{"compound": "GaAlAs2", "space_group": "P3m1", "method": "PET-OMAD-S (machine-learned potential)", "volume [Å³/atom]": 22.8}
{"compound": "thortveitite-type indium disilicate", "method": "TM", "volume [Å³/atom]": 12.1, "measured": "volume 11.89 Å³/atom (300 K, diffraction)"}
{"compound": "Y2NBi", "space_group": "P4/nmm", "system": "(110) in-plane biaxial strain of -1%", "method": "r2SCAN+SOC", "volume [Å³/atom]": 23.0}
{"compound": "HgMnMg2Te4", "space_group": "P3m1", "method": "r2SCAN", "remark": "not the ground state", "volume [Å³/atom]": 33.8}
{"compound": "PdPt3Y4", "space_group": "P4/mmm", "method": "rMS-RPBEl", "volume [Å³/atom]": 21.3}
{"compound": "InCu2BS4", "space_group": "I-4", "method": "r2SCAN", "volume [Å³/atom]": 17.5}
{"compound": "A15 trivanadium silicide", "space_group": "Pm-3n", "system": "+0.8% [111] uniaxial strain", "method": "HSE06", "volume [Å³/atom]": 12.7, "measured": "unstrained V3Si (Pm-3n): volume 13.24 Å³/atom (diffraction)"}
{"compound": "Au2Al", "space_group": "Cmc21", "method": "r2SCAN+SOC", "volume [Å³/atom]": 17.0}
{"compound": "Al4CuPtIr2", "space_group": "C222", "method": "r2SCAN+SOC", "volume [Å³/atom]": 13.7}
{"compound": "LaNa2Ba", "space_group": "P4/mmm", "method": "MS1", "volume [Å³/atom]": 43.4}
{"compound": "Ba4ZnCd", "space_group": "Cmmm", "method": "r2SCAN", "volume [Å³/atom]": 45.8}
{"compound": "TaYGe", "space_group": "P4/nmm", "method": "r2SCAN", "volume [Å³/atom]": 21.1}
{"compound": "Au2Al2STeSe2", "space_group": "C2", "method": "MS0", "volume [Å³/atom]": 24.6}
{"compound": "half-Heusler BiRhZr", "method": "optB88-vdW", "volume [Å³/atom]": 22.3}
{"compound": "Li2HfCl6", "space_group": "P-31m", "method": "rVV10", "volume [Å³/atom]": 22.4}
{"compound": "Mn8B3C", "space_group": "P422", "method": "PET-OMat-S (machine-learned potential)", "volume [Å³/atom]": 8.8}
{"compound": "GaAuScLi", "space_group": "F-43m", "method": "MS2", "volume [Å³/atom]": 16.1}
{"compound": "rutile ruthenium(IV) oxide", "method": "PBEsol", "volume [Å³/atom]": 10.3, "measured": "volume 10.46 Å³/atom (diffraction)"}
{"compound": "ZrAl3-type Pd3In", "space_group": "I4/mmm", "method": "optB86b-vdW", "volume [Å³/atom]": 16.0}
{"compound": "ordered Rb0.5K0.5CdAs", "space_group": "P4mm", "method": "r2SCAN", "volume [Å³/atom]": 28.7}
{"compound": "W2Ta2O11", "space_group": "R-3m", "method": "rVV10", "volume [Å³/atom]": 15.9}
{"compound": "SnZnSe", "space_group": "P3m1", "method": "PBEsol", "volume [Å³/atom]": 21.8}
{"compound": "GaGeSb", "space_group": "P-3m1", "method": "LDA", "volume [Å³/atom]": 26.0}
{"compound": "PdIr", "space_group": "P4/mmm", "method": "optB86b-vdW", "volume [Å³/atom]": 14.6}
{"compound": "PbSnGe4S2Te4", "space_group": "Cm", "method": "HSE06", "volume [Å³/atom]": 27.3}
{"compound": "LaAgO3", "space_group": "R-3c", "method": "r2SCAN+D3(BJ)", "volume [Å³/atom]": 13.3}
{"compound": "ordered Ga0.8Al0.2P0.4Sb0.6", "space_group": "R3m", "method": "PBEsol", "volume [Å³/atom]": 25.1}
{"compound": "Ag2PbBr4", "space_group": "C2/m", "system": "-0.75% biaxial strain in the (010) plane", "method": "PBEsol", "remark": "doubtful", "volume [Å³/atom]": 30.8}
{"compound": "Zn2SiO4", "space_group": "Imma", "method": "r2SCAN", "volume [Å³/atom]": 9.7, "measured": "Zn2SiO4 (R-3): volume 12.46 Å³/atom (diffraction)"}
{"compound": "RuNb2", "space_group": "P4/mmm", "method": "HSE06", "volume [Å³/atom]": 16.3}
{"compound": "AgRhS2", "space_group": "R-3m", "method": "LDA", "volume [Å³/atom]": 18.3}
{"compound": "ordered PbS0.25Se0.5Te0.25", "space_group": "P2/m", "system": "(001) in-plane biaxial strain of +1.6%", "method": "PBEsol", "volume [Å³/atom]": 29.4}